DFT results

Crystal; Space group; observed; Theory; Volume [Å³ per atom]
PdNi2Cs2S4; Fmmm; -; r2SCAN+rVV10; 24
Cs4Cd2TeSe3; Cm; -; r2SCAN+rVV10; 40
In4EuLa; P63/mmc; -; r2SCAN; 29
ZnCl2; Pnnm; ZnCl2 (P21/c): volume 25.10 Å³/atom (diffraction); r2SCAN; 21
SbAsTeSe2; P1; -; r2SCAN+D4; 30
Si2NCl5; P-1; Si2NCl5 (P21/c): volume 27.38 Å³/atom (diffraction); r2SCAN+D4; 26
NbAcRa2O6; C2/m; -; PBEsol; 17
NbLu2NaO6; Pnnm; -; HSE06; 13